DFT results

anti-CdI2-type Ti2O [P-3m1, trigonal]
functional: r2SCAN meta-GGA
mean atomic volume: 12.1 A^3/atom

TaNbCo6 [P-6m2], -1.2% uniaxial strain along [0001]
functional: r2SCAN meta-GGA
mean atomic volume: 11.7 A^3/atom

body-centered cubic Ta
functional: r2SCAN meta-GGA
C44: 77.11 GPa
Poisson's ratio (Hill): 0.351
polycrystalline P-wave velocity: 4.182 km s⁻¹
transverse wave speed c_T in a polycrystalline solid: 2.006 km s⁻¹
elastic Debye temperature θ_D: 255.5 K
experiment: C44 82 GPa (bcc), Poisson's ratio 0.34 (polycrystal, annealed, commercial purity), longitudinal speed of sound 4.1 km/s (polycrystal, 293 K), transverse speed of sound 2 km/s (293 K), Debye temperature 230 K (approximate value)

cubic LaAlO3 [Pm-3m], +1% biaxial strain in the (001) plane, other dimensions held
functional: DFT (PBE)
remark: doubtful
harmonic mean of the directional hole effective masses: 0.913 m0

LaScO3 [P3m1], at 4 GPa
functional: mBJ
computed E_g^dir: 4.856 eV
experiment: LaScO3 (Pnma) at ambient pressure: band gap 6.0 eV (onset of optical conductivity)

Al1 Ga5 N6 [R3, rhombohedral], +1% strain along [0001], no Poisson relaxation
functional: PBEsol+D3(BJ)
harmonic mean of the directional hole effective masses: 0.508 m0

ZrO2 [P42/nmc], at 2.5 GPa
functional: DFT (PBEsol)
remark: doubtful
harmonic mean of the directional hole effective masses: 1.622 m0

Fe2 O4 Si1 [Fmm2, orthorhombic], +2.25% [010]/[100] shear strain
functional: DFT-LDA
net magnetic moment μ: 0.00 Bohr magnetons per atom

C2 Hf2 N1 Ti1 [I4mm, tetragonal]
functional: DFT (PBE)
E_form: -1.24 eV/atom

bcc Ti
functional: DFT (PBE)
remark: doubtful: the cell is unstable against strain in DFT
C11: 93.33 GPa
C12: 112.9 GPa
C44: 40.48 GPa

TiO2-II [Pbcn, orthorhombic], -2.4% (010) biaxial strain
functional: Buckingham (force field)
mean atomic volume: 9.8 A^3/atom
experiment: unstrained TiO2 (P42/mnm): volume 10.41 Å³/atom (diffraction)

InAl2P3 [P3m1], at 2 GPa
functional: MACE-MPA-0+D3(BJ) (machine-learned potential)
mean atomic volume: 21.5 A^3/atom